{"compound": "fcc Co", "method": "PBE", "elastic constant C12 [GPa]": 173.7, "elastic constant C44 [GPa]": 142.6, "largest spin moment on one atom [μB]": 1.687, "Poisson's ratio (Hill average)": 0.296, "longitudinal speed of sound in a polycrystal [km/s]": 6.232, "transverse speed of sound in a polycrystal [km/s]": 3.353, "observed": "C12 = 160 GPa (298 K), C44 = 92 GPa (298 K), Poisson's ratio = 0.337 (β (fcc), 298 K); Co (P63/mmc): longitudinal speed of sound = 5.88 km/s (293 K), transverse speed of sound = 3.1 km/s (293 K); Co (cubic close-packed (fcc), nanocrystalline, Fm-3m): ordered moment = 1.8 μB (film, 21.6 nm, for Co, 300 K, SQUID magnetometry)"}
{"compound": "cubic Pr", "space_group": "Fm-3m, no. 225", "method": "PBEsol", "elastic constant C12 [GPa]": 19.40, "elastic constant C44 [GPa]": 41.54, "largest spin moment on one atom [μB]": 1.611, "observed": "Pr (α-dcph, P63/mmc): ordered moment = 0.36 μB (for Pr)"}
{"compound": "L10 CoPt", "space_group": "P4/mmm, no. 123", "method": "PBEsol", "elastic constant C12 [GPa]": 113.1, "elastic constant C13 [GPa]": 183.8, "elastic constant C33 [GPa]": 349.0, "elastic constant C44 [GPa]": 150.6, "largest spin moment on one atom [μB]": 1.827, "Poisson's ratio (Hill average)": 0.287, "observed": "ordered moment = 1.7 μB (for Co, on a powder)"}
{"compound": "Cu3Au-type NiPt3", "method": "rev-vdW-DF2", "elastic constant C12 [GPa]": 207.0, "elastic constant C44 [GPa]": 107.9, "largest spin moment on one atom [μB]": 0.608, "Poisson's ratio (Hill average)": 0.344, "longitudinal speed of sound in a polycrystal [km/s]": 4.426, "transverse speed of sound in a polycrystal [km/s]": 2.161}